Calculated properties

1. Cs2PdF6 in Fm-3m: GGA-PBEsol (remark: without LO-TO splitting) highest zone-center phonon frequency 587 cm-1
2. Hf5 Zn1 in P4/mmm, No. 123: GGA-PBEsol density of states within about 0.4 eV of the Fermi level 1.094 states/eV per atom
3. C1 P1 Sb2 Zr4 in P-3m1, No. 164: PET-OMat-S (machine-learned potential) elastic constant C44 101.9 GPa, Poisson's ratio (Hill average) 0.271, longitudinal speed of sound in a polycrystal 5.613 km/s, transverse speed of sound in a polycrystal 3.147 km/s, elastic Debye temperature 386.2 K
4. Co6 Sn3 Ti1 Zr2 in Immm, No. 71: r2SCAN meta-GGA calculated band gap 0.00 eV
5. F8 Sr1 Y2 in C2/m, No. 12, under uniaxial strain of -1% in the [001] direction: r2SCAN meta-GGA volume 13.1 Å³/atom
6. Ag1 As1 Sc2 Se2 in I-4m2, No. 119, under uniaxial strain of +2% in the [100] direction: optB88-vdW calculated smallest direct gap 1.496 eV
7. Al4 Cu1 Pt1 Ti2 in Amm2, No. 38: r2SCAN meta-GGA formation energy -0.56 eV/atom
8. hcp titanium, +1.2% equibiaxial strain in (10-10): AM05 calculated band gap 0.00 eV; vs experiment: unstrained Ti (P63/mmc): band gap = 0 eV (a metal, no gap)
9. Cu2 Pd1 in C2/m, No. 12, at a pressure of 4 GPa: r2SCAN meta-GGA calculated band gap 0.00 eV
10. Li1 Na1 S4 Ta2 in P-3m1, No. 164, -0.5% equibiaxial strain in (0001): HSE06 hybrid DFT lowest optical phonon at the zone centre (negative if imaginary) 45.03 cm⁻¹
11. Al2 In1 P2 Sb1 in I-4m2, No. 119, at a pressure of 4 GPa: GGA-PBEsol (remark: without LO-TO splitting) highest zone-center phonon frequency 424 cm-1
12. Ni2 Rh1 Sn1 in P4/mmm, No. 123: WC net magnetic moment 0.10 μB/atom
13. Bi1 Br6 K1 Sr1 in P312, No. 149: GGA-PBEsol formation energy -1.57 eV/atom
14. antimony triselenide in P-3m1, No. 164: rev-vdW-DF2 lowest optical phonon at the zone centre (negative if imaginary) 52.68 cm⁻¹
15. Co2 Ru1 V1 in P4/mmm, No. 123: HSE06 hybrid DFT volume 11.3 Å³/atom
16. Au2B in P63/mmc: r2SCAN meta-GGA formation energy 0.52 eV/atom
17. SnPb3C2Ge2 in Pmm2, +0.8% biaxial strain in the (001) plane: r2SCAN meta-GGA lattice constant a 3.925 Å, lattice constant b 4.172 Å, lattice constant c 11.92 Å, density 7.735 g/cm³, mean distance to the nearest neighbour 2.428 Å, shortest distance from Sn to its first shell of neighbours 2.282 Å
18. S2 Te1 Y3 in P-3m1, No. 164: r2SCAN meta-GGA volume 23.7 Å³/atom
19. GeSnS3Te in P3m1: r2SCAN+D3(BJ) volume 23.1 Å³/atom
20. Ba1 La1 Sr8 Zn2 in I4/mmm, No. 139: WC volume 39.6 Å³/atom
21. C5 Si3 W2 in P3m1, No. 156: HSE06 hybrid DFT calculated band gap 0.00 eV
22. Al1 Pt1 in Pmma, No. 51: GGA-PBEsol calculated band gap 0.00 eV; vs experiment: Al1 Pt1 (cubic chiral B20 (FeSi type), P213): band gap = 0 eV (metallic, no gap)
23. Hg4 S1 Se1 Te2 in R3m, No. 160: r2SCAN+SOC (remark: doubtful: it includes the strain energy of another functional's geometry) formation energy -0.22 eV/atom
24. Co1 Ni2 Y3 in P4/mmm, No. 123: BEEF-vdW calculated band gap 0.00 eV